DFT (LDA) predicts that ZrCr4N5 in I4/mmm has a net spin moment of 0.69 μ_B/atom. DFT-PBEsol gives CoAg in P-6m2 (-3% biaxial strain in the (11-20) plane, other dimensions held) a net spin moment of 0.83 μ_B/atom. DFT (r2SCAN) gives Fe4B3C3O15 in No. 146 a net spin moment of 0.03 μ_B/atom. PW91 predicts that NiCo4Fe3 in No. 38 has a net spin moment of 1.78 μ_B/atom. DFT (r2SCAN) gives Co3KCs2F9 in No. 194 a net spin moment of 0.60 μ_B/atom. DFT (r2SCAN) gives AlAuMn2 in No. 47 a net spin moment of 1.76 μ_B/atom. DFT-PBEsol gives Fe2ScAlO6 in No. 146 a net spin moment of 0.00 μ_B/atom. rev-vdW-DF2 gives FeTe2 in P63/mmc a net spin moment of 0.53 μ_B/atom. r2SCAN+rVV10 gives VNb3O8 in No. 10 ((001)-plane biaxial strain: -4.5%) a net spin moment of 0.19 μ_B/atom. DFT-PBE gives CoMgO2 in No. 8 ((100)-plane biaxial strain: -0.5%) a net spin moment of 0.00 μ_B/atom. rev-vdW-DF2 gives VOCl in Pmmn (-0.8% biaxial strain in the (001) plane) a net spin moment of 0.67 μ_B/atom. WC gives VInO3 in No. 161 a net spin moment of 0.39 μ_B/atom. DFT-PBE predicts that FePt in No. 12 has a net spin moment of 1.63 μ_B/atom. When FePt (P4/mmm) is measured, the saturation moment per atom is 1.7 μB (magnetization). DFT-PBEsol gives InFe3 in No. 221 (at the lattice parameters of Pt3In) a net spin moment of 1.89 μ_B/atom. DFT-PBEsol predicts that FeCu2H6 in No. 225 has a net spin moment of 0.12 μ_B/atom. AM05 predicts that PbLaFe2O6 in R32 has a net spin moment of 0.64 μ_B/atom. DFT-PBE gives MnLi2SiO4 in No. 42 ((100)-plane biaxial strain: -0.5%) a net spin moment of 0.00 μ_B/atom. MS2 predicts that MnMg4O5 in No. 166 has a net spin moment of 0.50 μ_B/atom. DFT (LDA) predicts that Sn2InCuO6 in No. 25 has a net spin moment of 0.03 μ_B/atom. rev-vdW-DF2 predicts that ReSnSe4 in No. 156 (at 4 GPa) has a net spin moment of 0.15 μ_B/atom. DFT (r2SCAN) gives PtFe2Mn in No. 187 a net spin moment of 2.49 μ_B/atom. DFT (r2SCAN) gives LaTiO3 in P3m1 (on the lattice of LaScO3) a net spin moment of 0.20 μ_B/atom. In experiments on unstrained LaTiO3 (phase not stated), the saturation moment per atom is 0.0014 μB (4.2 K, weak ferromagnet). PBE+U gives Cs4Mn3HgF12 in R-3m a net spin moment of 0.25 μ_B/atom. PBE+U predicts that Fe3CrO6 in No. 146 has a net spin moment of 0.20 μ_B/atom. PBE+U gives Eu5B4P6 in No. 127 a net spin moment of 2.32 μ_B/atom. LAK predicts that CaMnFeBi2 in I-4m2 has a net spin moment of 1.26 μ_B/atom. rev-vdW-DF2 gives MnPtP in P-62m a net spin moment of 1.01 μ_B/atom. DFT (r2SCAN) predicts that Al8Ni3RbO17 in No. 160 has a net spin moment of 0.10 μ_B/atom. DFT-PBEsol predicts that L10 FeNi in No. 123 has a net spin moment of 1.62 μ_B/atom. In experiments on Fe0.5Ni0.5 (alloy, Fm-3m), the saturation moment per atom is 1.65 μB (magnetisation). DFT (r2SCAN) gives CuCrS2 in R3m a net spin moment of 0.75 μ_B/atom. DFT-PBE gives MnNaAs in No. 129 ((110)-plane biaxial strain: -1.2%) a net spin moment of 0.00 μ_B/atom. DFT-PBE predicts that VNb3Se4Te4 in No. 156 ((10-10)-plane biaxial strain: +2%) has a net spin moment of 0.07 μ_B/atom.